Simulation summary

crystal & space group & method & V/N [Å^3/atom] & experiment \\
\hline
AgRb₂F₃ & C2/c, no. 15 & DFT (r2SCAN) & 22 & - \\
Na2SnGe2O6(OH)2 & P-1 & DFT (r2SCAN) & 12 & volume = 11.45 Å³/atom (diffraction) \\